Simulation summary

DFT (LDA) run on Janus SnSSe (P3m1), +2% biaxial strain in the (0001) plane finished: energy relative to the unstrained cell = 6.177 meV/atom, mean in-plane stress, positive in tension = 2.052 GPa
DFT-PBEsol run on molybdenum (Mo), at 7.5 GPa finished: density of states within about 0.2 eV of the Fermi level = 0.613 states/eV per atom, mean Fermi velocity = 8.180 10⁵ m/s, Drude plasma energy (mean over directions) = 9.124 eV, resistivity times mean free path, ρλ (mean over directions) = 5.643 10⁻¹⁶ Ω m² [experiment: Mo (Im-3m): product of resistivity and mean free path 6.2 10⁻¹⁶ Ω m² (film, 295 K, by Fuchs' model, Fuchs-Sondheimer fit of resistivity against thickness); Mo (Im-3m) at ambient pressure: plasma energy 7.5 eV]
DFT (LDA) run on MgGeN2 (P3m1), +0.8% biaxial strain in the (0001) plane finished: energy relative to the unstrained cell = 1.462 meV/atom, mean in-plane stress, positive in tension = 2.420 GPa
DFT (LDA) run on Ir2La (Fd-3m) (remark: doubtful) finished: density of states within about 0.2 eV of the Fermi level = 0.524 states/eV per atom